Within r²SCAN, TiNb₁₀Cu (space group P4/nmm) is found to have a ΔEf of -0.01 eV/atom.

lead sulfocyanate (space group C2/m) was studied in r2SCAN+rVV10, where its computed smallest direct band-gap energy Eg,dir equals 2.91 eV.

RbMgSb (space group P4/nmm) was studied in HSE06, where its computed electronic band gap equals 1.64 eV.

Within r2SCAN, for the best-conducting or the mean polarisation, LiRuIn₂ (space group Fm-3m) (remark: above a zero of ε1 at 3.05 eV that is too damped to count) is found to have a lowest plasmon energy for the electric field along the most conductive direction or averaged over directions of 11.60 eV.

CsBaBi (space group P4/nmm) (element: Cs) was studied in PET-MAD, harmonic (on a structure that the potential relaxed and DFT didn't), where its minimum optical mode frequency at Γ from a machine-learning force field (MLFF, imaginary modes negative) equals 27 cm-1, its highest Γ-point phonon frequency without LO-TO splitting (machine-learning potential) equals 99 cm-1, its minimum phonon frequency over cell-doubling q-points with a machine-learned interatomic potential (negative values denote imaginary frequencies) equals 11 cm-1, its frequency of the most unstable phonon mode with a machine-learned interatomic potential (negative, or 0 if all modes are stable) equals 0 cm-1, its highest phonon frequency from a machine-learned interatomic potential equals 118 cm-1 and its average phonon frequency from a machine-learning interatomic potential equals 58 cm-1.

Within r²SCAN, Pd₂PtTl₃ (space group Cmmm) is found to have a phonon-limited electrical resistivity at 300 K in the lowest-resistivity direction of 7.78 uOhm cm, a resistivity anisotropy ρ_max/ρ_min of 6.70, a phonon-limited resistivity at 77 K from the Ziman formula (r2SCAN) of 3.87 uOhm cm, a temperature coefficient of the phonon-limited resistivity at 300 K in r2SCAN of 0.34 % per K, a Drude relaxation time at 300 K (r2SCAN) of 9.9 fs and a r2SCAN plasma frequency of 5.32 eV.

Within r2SCAN, from the optical spectrum, Ca₃GaN (space group Pm-3m) is found to have a free-carrier plasma frequency ωp of 3.65 eV.

Within HSE06+D3, NaScCl4 (space group P2/c) is found to have a net spin moment of 0.00 Bohr magnetons per atom.

Within r2SCAN+rVV10, GeOsSe (space group P2₁/c) is found to have a computed electronic band gap of 0.73 eV.

Within r2SCAN+rVV10, Na₂F (space group R-3m) is found to have a net spin moment of 0.00 Bohr magnetons per atom.

Y₃GaBr₃ (space group Pm-3m) was studied in r²SCAN, where its bulk resistivity at room temperature equals 33.7 uOhm cm.

Within PBEsol, at 300 K with vibrations, LaCo6Ni6B6 (space group R-3m) is found to have a V(300 K) from PBEsol including phonons of 9.92 Å³ per atom.

CsSnCl3 (space group R3m) was studied in r2SCAN+rVV10, where its crystal density equals 3.50 g/cm^3, its E_hull (compound itself excluded from the hull) equals 27 meV per atom and its crystal binding energy relative to isolated atoms equals 3.33 eV/atom. Measurements on CsSnCl3 (monoclinic, P21/c) find a density of 3.45 g/cm³ (single crystal, directly measured density).

Within r2SCAN with independent particles and HSE06's gap, where absorption reaches 1 per μm, BaSbS₃ (space group P2₁/c) (remark: by direct transitions alone, 0.08 eV above the indirect gap) is found to have an absorption onset (α = 1 μm⁻¹) of 2.86 eV.

CsNbWN₄ (space group P6₃) was studied in r²SCAN, where its net spin moment equals 0.00 Bohr magnetons per atom.

Within r2SCAN+D4, from the optical spectrum, HfTe (space group P4/nmm) (wavelength: 633, thickness: 10) is found to have a free-carrier plasma frequency ωp of 2.60 eV.

Within r2SCAN+U, La₂CuFeO₆ (space group R-3) is found to have an electron DOS mass of 2.95 m_e, a minimum interband spacing to the next-higher band over near-edge electron states of 1.12 eV, a m*e along the lightest axis of 1.19 m_e, an effective electron mass mn* in the direction of largest mass of 1.56 m_e, an energy separation to the next conduction band at the CBM of 1.44 eV and a hole density-of-states effective mass of 1.48 m_e.

magnesium antimonate (space group P312) was studied in HSE06, where its computed electronic band gap equals 2.77 eV. Measurements on MgSb2O6 (P42/mnm) find a band gap of 4.05 eV (powder, UV-vis diffuse reflectance).

Within r²SCAN, CsTl₂Cl₃ (space group P-3m1) is found to have a ΔEf of -1.52 eV/atom.

Within r²SCAN, Pt3Al5Si (space group Imm2) is found to have a crystal density of 8.20 g/cm^3, an E_hull (compound itself excluded from the hull) of 12 meV per atom, a crystal binding energy relative to isolated atoms of 5.32 eV/atom and a DOS at the Fermi level of 0.36 per eV per atom.

TaSiP (space group P4/nmm) was studied in PBEsol, where its logarithmic average phonon frequency ω_log equals 22.0 meV and its product λ⟨ω²⟩ of EPC constant and mean square phonon frequency equals 234 meV².

SrPd₃As (space group P4mm) was studied in r²SCAN, where its crystal density equals 8.02 g/cm^3, its E_hull (compound itself excluded from the hull) equals 23 meV per atom, its crystal binding energy relative to isolated atoms equals 4.13 eV/atom and its DOS at the Fermi level equals 0.40 per eV per atom.

Within r²SCAN, CaPb₃ (space group Imm2) is found to have a net spin moment of 0.00 Bohr magnetons per atom.

CaYPd₄Au₂ (space group I4/mmm) was studied in r²SCAN, where its average volume per atom equals 17.6 Å³ per atom.